DFT results

NiSe₅Y₂Zn (space group P4̄m2, no. 115) by r²SCAN+rVV10 -> density 5.56 g/cm³, energy above competing phases 62 meV/atom, cohesive energy 4.62 eV/atom, states at Fermi level 0.21 per eV per atom
Ni3PdSb3 (space group P63mc) by DFT (r2SCAN) -> density 8.92 g/cm³, energy above competing phases 87 meV/atom, cohesive energy 3.86 eV/atom, states at Fermi level 0.53 per eV per atom
Co₇Si (space group Im3̄m, no. 229) by DFT (r2SCAN) -> computed band gap 0.00 eV
olivine-type LiMgO₄P(011) surface by DFT (r2SCAN) -> surface energy 1.09 J/m²
C₂TaV₂ (space group P2₁/m, no. 11) by DFT (r2SCAN) -> density 9.14 g/cm³, cohesive energy 7.10 eV/atom, states at Fermi level 0.524 per eV per atom
AlP₄Ti₃ (space group P3̄m1, no. 164) by r²SCAN+rVV10 -> formation energy -1.08 eV per atom
Al2ZrO5 (space group Pbam) by DFT (r2SCAN) -> net magnetic moment 0.00 μB per atom
Mg₂N₈NiTi₅ (space group C2/m, no. 12) by DFT (r2SCAN) -> density 4.99 g/cm³, energy above competing phases 39 meV/atom, cohesive energy 5.85 eV/atom, states at Fermi level 0.27 per eV per atom
NiO (space group Fm3̄m, no. 225), start: r²SCAN by G₀W₀@r²SCAN -> band gap by G0W0 from r2SCAN 3.66 eV, least direct gap within one spin by G0W0 from r2SCAN 4.00 eV, splitting of the conduction edge between the spins by G0W0 from r2SCAN 0.00 eV, splitting of the valence edge between the spins by G0W0 from r2SCAN 0.00 eV [lab value: band gap 4.0 eV (rocksalt (cubic))]
BO₄W (space group Amm2, no. 38) by r²SCAN+U -> formation energy -2.21 eV per atom
CuNiSi₂ (space group Cmcm, no. 63) by DFT (r2SCAN) -> formation energy -0.27 eV per atom
O₆TiY₃ (space group Cmc2₁, no. 36) by r²SCAN+U -> net magnetic moment 0.00 μB per atom